Calculated properties

Pb₂AlNbO₆ (Pmm2, #25)
functional: DFT-HSE06
theoretical direct band gap: 2.287 eV

WMoS₄, nanosheet, isotropic in-plane strain of +2.25%
functional: DFT-PBEsol
theoretical direct band gap: 1.577 eV

LaGe₂SbTe₅ (P3m1, #156)
functional: HSEsol
theoretical direct band gap: 0.940 eV

fluorite-type SnO₂
functional: DFT-r2SCAN
theoretical direct band gap: 2.271 eV
lab value: SnO2 (P42/mnm): band gap = 3.6 eV (300 K, optical)

Sb2Se2Te (R-3m), +2% biaxial strain in the (0001) plane
functional: PBE+D3
remark: doubtful: the gap is so narrow that the bands may be crossed or inverted
theoretical direct band gap: 0.133 eV

chalcopyrite CuAlTe₂, ε_[110] = -1.2%, uniaxial
functional: PBE+D3(BJ)
theoretical direct band gap: 1.039 eV
lab value: unstrained CuAlTe2 (I-42d): band gap = 2.06 eV (approximate)

α-NaS, (0001) in-plane biaxial strain of +2.4%, no out-of-plane cell relaxation
functional: GLLB-SC
theoretical direct band gap: 3.029 eV

In₄TeSe₂S (P3m1, #156)
functional: DFT-r2SCAN
theoretical direct band gap: 0.650 eV

BSb, nanosheet
functional: revPBE+D3(BJ)
theoretical direct band gap: 0.363 eV

ceria (CeO₂), (001)-plane biaxial strain: -0.5%
functional: PBE+D3
theoretical direct band gap: 2.003 eV
lab value: unstrained CeO2 (fluorite, Fm-3m): smallest direct gap = 3.37 eV (powder, diffuse reflectance)

SnGe3Se4 (Pm)
functional: DFT-PBE
theoretical direct band gap: 0.816 eV

InGa₃P₄ (R3m, #160), (0001)-plane biaxial strain: +3%
functional: GW (G₀W₀@PBE)
theoretical direct band gap: 1.388 eV

AuInO₂ (R3̄m, #166), ε_[112̄0] = -3%, uniaxial
functional: DFT-r2SCAN
remark: doubtful: the gap is so narrow that the bands may be crossed or inverted
theoretical direct band gap: 1.307 eV

CdZnSn2O6 (R3), +1% biaxial strain in the (10-10) plane
functional: DFT-PBEsol
theoretical direct band gap: 1.210 eV

10H-SiC (P3m1), +1% uniaxial strain along [0001]
functional: GFN1-xTB (tight binding)
theoretical direct band gap: 2.978 eV
lab value: unstrained SiC (cubic, F-43m): smallest direct gap = 6.0 eV (300 K)

Zn2InAl3O8 (R-3m)
functional: DFT-HSE06
theoretical direct band gap: 4.716 eV